| Compound | Space group | Case | Theory | Result | experiment |
|---|---|---|---|---|---|
| TaIn2KSe4 | #121 | - | LDA | volume 28.3 Å³ per atom | - |
| GaAu2TiLa | #119 | - | PET-MAD-S 1.6 (machine-learned potential) | lowest ω_opt(Γ) (< 0 if imaginary) 64.98 cm-1 | - |
| hexagonal CdSe | - | - | PBEsol | volume 28.1 Å³ per atom | volume = 28.05 Å³/atom (diffraction) |
| SnHf2S2Se4 | #156 | -2% strain applied along the [11-20] axis | r2SCAN+D3(BJ) | unit-cell edge length a 3.722 angstrom; c-axis length 18.42 angstrom; volumetric mass density 6.508 g/cm^3; mean NN distance 2.612 angstrom; shortest Se nearest-neighbour distance 2.650 angstrom; longest center-to-vertex distance in the Se coordination polyhedron 2.688 angstrom | - |
| BaPb3S4 | Cmmm | -0.8% uniaxial strain along [010] | HSE06 | calculated energy gap 1.33 eV | - |
| Na3HF2 | #71 | -0.8% strain applied along the [001] axis | HLE16 | ⟨ε∞⟩ 1.833; mean long-wavelength refractive index 1.354 | - |
| V2CdO6 | #38 | - | PBEsol | Debye temperature from elastic constants 236.6 K | - |
| ZnLaSi | #187 | (0001) plane strained biaxially by +3%, remaining dimensions unchanged | LDA | DOS near EF (about ±0.2 eV) 0.789 states/eV per atom; average Fermi velocity 3.030 10⁵ m/s; energy relative to the unstrained structure 25.75 meV/atom; average in-plane stress (σxx + σyy)/2 (tensile > 0) 6.105 GPa | - |